Calculated properties

Q: What does PET-OMAD-S+D3(BJ) (machine-learned potential) give for NaLiHgSiSe4 in I-4?
A: The volume is 24.6 Å³/atom.

Task: estimate the r2SCAN meta-GGA result for Hf2ZrVN4 in Pmmm.
Answer: volume 11.2 Å³/atom

Q: What does GGA-PBEsol give for Na3LuI6 in R3?
A: The volume is 37.3 Å³/atom.

Task: estimate the GGA-PBEsol result for CsNaSe in P-6m2.
Answer: volume 34.7 Å³/atom
When CsNaSe (P4/nmm) is measured, the volume is 33.56 Å³/atom (diffraction).

Task: estimate the r2SCAN meta-GGA result for Mg5ZnO6 in P-6m2 (+2% biaxial strain in the (11-20) plane).
Answer: volume 11.2 Å³/atom

Q: What does MACE-MPA-0 (machine-learned potential) give for Pt2AuZn3 in P4/mmm?
A: The volume is 15.1 Å³/atom.

Task: estimate the r2SCAN meta-GGA result for HfZrN2 in R-3m.
Answer: volume 11.8 Å³/atom

Q: What does r2SCAN meta-GGA give for NaMnSb in P4/nmm?
A: The volume is 26.4 Å³/atom.